[BEEF-vdW] ZnSnTe2 (R-3m, No. 166): volume = 29 Å³ per atom
[HISS+SOC] L12 Pt3Sn (Pm-3m, No. 221), +0.5% (111) biaxial strain: volume = 16 Å³ per atom [measured: unstrained Pt3Sn (Pm-3m): volume = 16.00 Å³/atom (diffraction)]
[PBEsol] BaMoO4 (P21/m, No. 11): volume = 17 Å³ per atom [measured: BaMoO4 (I41/a): volume = 16.67 Å³/atom (298 K, diffraction)]
[LDA] InAl3N4 (Amm2, No. 38): volume = 11 Å³ per atom
[r2SCAN] InSc3O6 (R-3, No. 148): volume = 13 Å³ per atom
[r2SCAN] Na3In3Se4S2 (C2/m, No. 12): volume = 23 Å³ per atom
[r2SCAN] BaSnF6 (R-3m, No. 166), ε_[11-20] = +1%, uniaxial: volume = 15 Å³ per atom
[r2SCAN] Ti4ZnInN2 (P-6m2, No. 187): volume = 14 Å³ per atom
[r²SCAN+SOC] Ta2WSiC4 (P3m1), -0.8% biaxial strain in the (0001) plane: volume = 13 Å³ per atom
[HSE06+D3] HfSHBr (R3m, No. 160): volume = 18 Å³ per atom
[BEEF-vdW] HfPdCuSn2 (I-4m2, No. 119): volume = 20 Å³ per atom
[r2SCAN] chalcopyrite BeSiAs2: volume = 19 Å³ per atom